DFT results

LDA+U gives SnO (Pca21) an atomic volume of 17.6 Å³ per atom. When SnO (P4/nmm) is measured, the volume is 17.48 Å³/atom (diffraction).
N12 predicts that B$_{2}$NbO$_{6}$Rb (R$\bar{3}$, rhombohedral) has a G$_{VRH}$ of 29.99 GPa, a Hill Young's modulus E$_{H}$ of 74.94 GPa, a stiffness matrix element C11 of 212.7 GPa, a stiffness matrix element C12 of 34.27 GPa and a stiffness matrix element C13 of 34.47 GPa.
HSE06 predicts that Hg$_{2}$Mg$_{2}$SSe$_{3}$ (P3m1, trigonal) (ε$_{biax}$ = -2% in the (10$\bar{1}$0) plane) has a calculated VBM–CBM gap of 0.92 eV.
rVV10 predicts that AlPd$_{2}$ (C2/m, monoclinic) has a mean density of states in a window of roughly ±0.2 eV centred on E$_{F}$ of 0.364 states/eV per atom.
MS2 predicts that CuPt-ordered Ga$_{0.5}$Al$_{0.5}$As has a calculated VBM–CBM gap of 1.29 eV.
AM05 predicts that CdHg2Se3 (Cmc21) has an atomic volume of 28.6 Å³ per atom.
PET-OMat-S+D3(BJ) (machine-learned potential) predicts that GeSbSe$_{3}$ (R$\bar{3}$, rhombohedral) has a min. optical phonon freq. at Γ (imag. as negative) of 36.16 cm^-1.
vdW-DF-C09 predicts that BaNa$_{2}$Se$_{4}$Si (I$\bar{4}$2m, tetragonal) (remark: doubtful) has an average electron effective mass of 0.43 m_e.
PBEsol predicts that GeLi$_{2}$S$_{2}$Se$_{2}$Sr (Fmm2, orthorhombic) has a static dielectric constant ε$_{0}$ of 10.5.
PBEsol predicts that Ag$_{2}$AlGaO$_{4}$ (Pnnm, orthorhombic) has an incompressibility of 163 GPa.
HSE06 predicts that AgCaPdZn (R3m, rhombohedral) has a formation enthalpy of -0.47 eV/atom.
GFN1-xTB (tight binding) predicts that AlAsB$_{3}$P$_{3}$ (Pm, monoclinic) has an atomic volume of 14.5 Å³ per atom.
r²SCAN gives Cd$_{2}$HgMgTe$_{4}$ (P3m1, trigonal) an atomic volume of 35.0 Å³ per atom.
r²SCAN gives Sr2TlTaO6 (Fm-3m) a formation enthalpy of -2.60 eV/atom.
Hartree-Fock+SOC predicts that Hg2SnSiAs4 (I-4) (+2% biaxial strain in the (001) plane, other dimensions held) has an elastic strain energy of 9.435 meV/atom and an average in-plane stress (tensile positive) of 2.722 GPa.
SCAN gives Ni$_{2}$PdPt (P4/mmm, tetragonal) (using the FePtNi$_{2}$ cell parameters) a mean density of states in a window of roughly ±0.2 eV centred on E$_{F}$ of 1.083 states/eV per atom, a ⟨v$_{F}$⟩ of 3.401 10⁵ m/s, a DOS spin polarization near E$_{F}$ of -65.48 % and a maximum local spin moment of 0.915 μ_B.
HSE06 gives SbB3As4 (P-4m2) a formation enthalpy of 0.12 eV/atom.
PBEsol predicts that LaLiSTe (R$\bar{3}$m, rhombohedral) has an atomic volume of 26.7 Å³ per atom.
HSE06 predicts that Gd2B (R-3m) (remark: without LO-TO splitting) has a maximum zone-center phonon frequency (no LO-TO splitting) of 359 cm^-1.
PBEsol gives ordered BeS$_{0.5}$Se$_{0.5}$ (P$\bar{4}$m2, tetragonal) (-1.6% uniaxial strain parallel to [110]) an elastic strain energy of 1.476 meV/atom and a tension-positive uniaxial stress of -1.728 GPa.
PET-OMat-S (machine-learned potential) gives Ga$_{3}$InP$_{2}$Sb$_{2}$ (R3m, rhombohedral) (using the InGa$_{3}$As$_{2}$Sb$_{2}$ cell parameters) a min. optical phonon freq. at Γ (imag. as negative) of 34.91 cm^-1.
r²SCAN predicts that AsF$_{4}$Fr$_{2}$H$_{2}$K (I4/mmm, tetragonal) has a crystallographic density D$_{x}$ of 5.272 g/cm³, a ⟨d$_{NN}$⟩ of 2.330 Å, a unit-cell parameter a of 6.589 Å, a c-axis lattice parameter of 9.258 Å and a mean distance between the arsenic site and the 6 closest atoms of 2.030 Å.
PBEsol predicts that As$_{3}$Cd$_{2}$PSn$_{2}$ (C2, monoclinic) has a min. optical phonon freq. at Γ (imag. as negative) of 43.45 cm^-1.
LDA gives CoPt$_{3}$ (C2/m, monoclinic) a net magnetization of 0.68 μB per atom. In the lab, Co0.25Pt0.75 (Pm-3m) shows a saturation moment per atom of 0.7 μB.